At the PBEsol level, defect chalcopyrite CdGa2Se4 (space group I-4) shows a mass per unit volume of 5.330 g cm⁻³, an average distance from each atom to its closest neighbor of 2.453 angstrom, a length of lattice vector a of 5.728 angstrom, a c lattice constant of 10.78 angstrom and a mean Cd-site bond distance (CN = 4) of 2.637 angstrom. Experiment gives it a density of 5.32 g/cm³ (defect chalcopyrite) and a = 5.73 Å (thiogallate type (defect chalcopyrite)).
According to PBE, orthorhombic Co4 In2 La3 Sn2 (space group Immm) has a max. atomic spin moment ms of 1.450 μ_B.
At the PET-OMAD-S+D3(BJ) (machine-learned potential) level, Mo2Se3Te (space group P3m1) (-1% biaxial strain in the (0001) plane) shows an E_strain of 2.401 meV atom⁻¹ and a mean in-plane normal stress in the tension-positive convention of -2.090 GPa.
According to PBEsol, cubic Pd1 Pt1 V6 (space group Pm-3) (biaxial ε∥ = -0.75%, (001) plane) has a mass per unit volume of 9.488 g cm⁻³, an average distance from each atom to its closest neighbor of 2.429 angstrom, a minimum first-shell distance around Pd of 2.641 angstrom, a longest Pd bond length in the first coordination shell of 2.663 angstrom and a relative change in the (001) interplanar spacing of 0.521 %.
According to r2SCAN, hexagonal Cd1 Pb1 Si1 (space group P63/mmc) has a volume per atom of 23.6 Å³/atom.
According to HSE06@PBE, AsI3 (space group R-3) (+1.6% uniaxial strain along [1-100], other dimensions held) has a calculated electronic band gap of 2.83 eV. Measurements on unstrained AsI3 (R-3) find a band gap of 2.31 eV (90 K, indirect, optical absorption).
According to r²SCAN+rVV10, hcp Cu (space group P63/mmc) (+1.6% (0001) biaxial strain, out-of-plane dimension fixed) has a calculated electronic band gap of 0.00 eV. In experiments on unstrained Cu (phase not stated), the band gap is 0 eV (a metal, no gap).
According to PBE, orthorhombic Hf1 Si4 V3 (space group Pmm2) has a volume per atom of 14.4 Å³/atom.
According to r2SCAN, rhombohedral Bi1 Sb3 Se6 (space group R3m) (remark: doubtful: the gap is so narrow that the bands may be crossed or inverted) has a calculated direct gap Eg,dir of 0.026 eV.
At the PBE level, sulvanite-type Cu3TaS4 (space group P-43m) shows a calculated electronic band gap of 1.91 eV. When Cu3TaS4 (P-43m) is measured, the optical gap is 2.7 eV (at an unstated temperature, by optical absorption).
At the PET-MAD-S 1.6+D3(BJ) (machine-learned potential) level, rhombohedral ordered Sc0.5In0.5N (space group R-3m) (under an applied pressure of 2 GPa) (remark: without LO-TO splitting) shows a highest phonon wavenumber at q = 0 (without LO–TO splitting) of 625 cm⁻¹.
According to PBE0, monoclinic ordered GaP0.25As0.75 (space group Pc) has a calculated electronic band gap of 2.43 eV. In experiments on GaP0.25As0.75 (alloy, F-43m), the band gap is 1.72 eV (film, photoluminescence).
According to PBEsol, monoclinic Nb1 O6 Ru1 Ta1 (space group C2/m) has a mean Ru-site bond distance (CN = 6) of 2.038 angstrom.
At the PET-OMAD-S (machine-learned potential) level, monoclinic ordered Hf0.5Zr0.5N (space group C2/m) shows a formation energy from the elements of -1.60 eV/atom.
According to LDA, hexagonal close-packed Mg has a density of states within about 0.2 eV of the Fermi energy of 0.415 states/eV per atom and an average band velocity magnitude at EF of 9.748 10⁵ m/s.
According to PBEsol, tetragonal Cr1 N2 Ti1 (space group P4/mmm) has a calculated electronic band gap of 0.00 eV.
According to MACE-MPA-0 (machine-learned potential), monoclinic Al3 Co1 Cu1 Ni1 (space group Pm) has a volume per atom of 12.2 Å³/atom.
According to rev-vdW-DF2, hexagonal In2 N1 P1 (space group P-6m2) has a volume per atom of 21.5 Å³/atom.
According to PBEsol, monoclinic Hf2 Ni1 Si8 Ti1 (space group Pm) (biaxial ε∥ = +3%, (001) plane) has a longest Ni bond length in the first coordination shell of 2.441 angstrom and a relative change in the (001) interplanar spacing of -2.981 %.
According to HSEsol, CdSnO2 (space group P4/nmm) (at 1.5 GPa) has a calculated direct gap Eg,dir of 1.892 eV.
According to r2SCAN, 2H-SiC (space group P63mc) (biaxial ε∥ = +0.75%, (0001) plane) (remark: without LO-TO splitting) has a highest phonon wavenumber at q = 0 (without LO–TO splitting) of 840 cm⁻¹. In the lab, unstrained SiC (3C (zinc blende), F-43m) shows a highest zone-centre phonon of 797.5 cm⁻¹ (292 K, FTIR reflectance).
At the PET-OMAD-S (machine-learned potential) level, Se1 Zn1 (biaxial ε∥ = -1.5%, (110) plane) shows a volume per atom of 22.0 Å³/atom. Measurements on unstrained Se1 Zn1 (F-43m) find a volume of 22.55 Å³/atom (diffraction).
At the r2SCAN level, cubic PbTiO3 shows a formation energy from the elements of -2.56 eV/atom. In experiments on PbTiO3 (macedonite, P4mm), the formation enthalpy is -2.4847 eV/atom (298.15 K).
At the PET-OMAD-S (machine-learned potential) level, CdZnTiSe4 (space group I-4) (+3% biaxial strain in the (001) plane, other dimensions held) shows an E_strain of 9.803 meV atom⁻¹ and a mean in-plane normal stress in the tension-positive convention of 1.929 GPa.